Simulation summary

DFT-PBE gives Mn3AlC in Pm-3m (-2.4% uniaxial strain along [110]) a density of 6.236 g/cm^3, an average nearest-neighbour interatomic distance of 2.038 Å, a minimum first-shell distance around Al of 2.623 Å, a first-shell Al bond distance (max.) of 2.715 Å and an average transverse strain of 0.672 %.
DFT-PBE predicts that reidite (ZrSiO4) in I41/a (-0.5% biaxial strain in the (001) plane) has a perpendicular strain ε$_⊥$ along the (001) normal of 0.481 %.
PBE+D3 predicts that kesterite Cu$_2$ZnGeSe$_4$ ((100) plane strained biaxially by -1.5%) (remark: doubtful: the gap is so narrow that the bands may be crossed or inverted) has a calculated E$_{gap}$ of 0.14 eV. Measurements on unstrained Cu2ZnGeSe4 (I-4) find a band gap of 1.38 eV (powder, diffuse reflectance).
PET-MAD-S 1.6 (machine-learned potential) predicts that SnGeO4 in I41md (-1.5% biaxial strain in the (001) plane) has a strain energy of 5.246 meV atom⁻¹ and a direction-averaged in-plane stress σ$_{ip}$ (positive for tension) of -5.378 GPa.
PBE+D3(BJ) gives FeB$_3$N$_4$ in P-6m2 (at 1.5 GPa) a ΔV/V of -4.127 %.
MACE-MPA-0 (machine-learned potential) gives cubic CsPbBr$_3$ in Pm-3m (-0.8% [111] uniaxial strain) a strain energy of 0.107 meV atom⁻¹ and a uniaxial stress (+ tensile, − compressive) of -0.097 GPa.
r2SCANh predicts that Pb$_2$HfTiO$_6$ in Pmm2 has a calculated smallest valence-to-conduction band gap at the same k-point of 3.529 eV.
PBE+D3(BJ) gives BiAsSTe$_2$ in R3m a cell volume per atom of 27.4 Å^3/atom.
DFT-PBEsol gives a two-dimensional (2D) nanosheet of GaSe an ionization potential (IP) of 5.88 eV.
PBE0 gives BaCu2PI in I4mm a calculated E$_{gap}$ of 1.74 eV.
rigid-ion Morse (force field) predicts that clinoenstatite (MgSiO$_3$) (+3.6% axial strain along [100] at fixed cross-section) has a strain energy of 8.616 meV atom⁻¹ and a uniaxial stress (+ tensile, − compressive) of 6.776 GPa.
DFT-r2SCAN predicts that ordered Sn$_{0.5}$Si$_{0.5}$O$_2$ in I4$_1$md ((001) plane strained biaxially by +1.2%) has a calculated smallest valence-to-conduction band gap at the same k-point of 3.167 eV.